PBE predicts that a neutral C vacancy (site 2 of 6) in HfSiC2 (P3m1) (36-atom cell) (remark: doubtful: the moment doesn't fit the electron count, so bands are partly filled on this k-mesh) has a calculated widest gap near the Fermi level of 0.411 eV and a calculated gap between filled and empty levels of 0.000 eV. PBE0@PBE gives a neutral Cd-on-Zn antisite in Cd2MgZnS3Te (Pm) (32-atom cell) a calculated widest gap near the Fermi level of 2.593 eV and a calculated gap between filled and empty levels of 2.593 eV. HSE06+D3(BJ)-ATM predicts that a neutral Sb-on-As antisite (site 2 of 3) in Al5PAs3Sb (R3m) (70-atom cell) has a calculated widest gap near the Fermi level of 1.203 eV and a calculated gap between filled and empty levels of 1.203 eV. revPBE predicts that phosphorus incorporated on the carbon sublattice (PC) in trigonal C2 I1 Y3 (P-3m1) (1 of 8 replaced) has a calculated widest gap near the Fermi level of 0.234 eV and a calculated gap between filled and empty levels of 0.000 eV. PBEsol gives monoclinic Ba2 O3 Zn1 (C2/c) a calculated widest gap near the Fermi level of 2.727 eV and a calculated gap between filled and empty levels of 2.727 eV. HSE06@PBE gives a neutral phosphorus-on-arsenic antisite (PAs) (site 2 of 4) in monoclinic ordered GaP$_{0.2}$As$_{0.8}$ (Cm) (supercell of 30 atoms) a calculated widest gap near the Fermi level of 1.501 eV and a calculated gap between filled and empty levels of 1.501 eV. In experiments on undoped GaP0.2As0.8 (alloy, F-43m), the band gap is 1.65 eV (300 K, direct, electroreflectance). HSE06@PBE predicts that the neutral hafnium self-interstitial (Hf$_\text{i}$) in tetragonal HfO$_{2}$ (supercell of 24 atoms) has a calculated widest gap near the Fermi level of 3.533 eV and a calculated gap between filled and empty levels of 1.258 eV. Experimentally, undoped HfO2 (P21/c) has a band gap of 5.9 eV. PBE+D3(BJ) predicts that Ge3Si3N8 (Imm2) has a calculated widest gap near the Fermi level of 2.104 eV and a calculated gap between filled and empty levels of 2.104 eV. r2SCAN predicts that a neutral Al interstitial in Ga3AlP4 (Amm2) (32-atom cell) has a calculated widest gap near the Fermi level of 1.045 eV and a calculated gap between filled and empty levels of 0.000 eV. LAK predicts that gallium incorporated on the silicon sublattice (GaSi) (site 1 of 3) in trigonal ordered Ge$_{0.625}$Si$_{0.375}$ (P3m1) (with 8.33% gallium) has a calculated widest gap near the Fermi level of 0.678 eV and a calculated gap between filled and empty levels of 0.000 eV. HSE06 gives lead incorporated on the antimony sublattice (PbSb) (site 1 of 2) in a sheet of Bi2 S3 Sb2 Te3 (1 of 4 replaced) a calculated widest gap near the Fermi level of 0.917 eV and a calculated gap between filled and empty levels of 0.000 eV. LDA gives Cl substituting for O (site 5 of 5) in GeSiO4 (C2) (1 in 24) a calculated widest gap near the Fermi level of 3.712 eV and a calculated gap between filled and empty levels of 0.000 eV. HSE06@PBE gives hexagonal ordered Sn$_{0.5}$Si$_{0.5}$C (P6$_{3}$mc) a calculated widest gap near the Fermi level of 2.442 eV and a calculated gap between filled and empty levels of 2.442 eV. LDA predicts that a neutral Sb interstitial in Bi2Sb2STe5 (Cm) (30-atom cell) has a calculated widest gap near the Fermi level of 0.307 eV and a calculated gap between filled and empty levels of 0.000 eV. LDA gives a neutral rubidium vacancy defect (VRb) in cubic RbCaF$_{3}$ (supercell of 40 atoms) a calculated widest gap near the Fermi level of 6.447 eV and a calculated gap between filled and empty levels of 0.000 eV. In the lab, undoped RbCaF3 (perovskite, Pm-3m) shows a band gap of 10.8 eV (impurity luminescence excitation spectrum). PBE gives a neutral fluorine vacancy defect (VF) (next to 3 H) in rhombohedral F4 H3 K1 (R-3c) (supercell of 32 atoms) a calculated widest gap near the Fermi level of 4.923 eV and a calculated gap between filled and empty levels of 0.911 eV.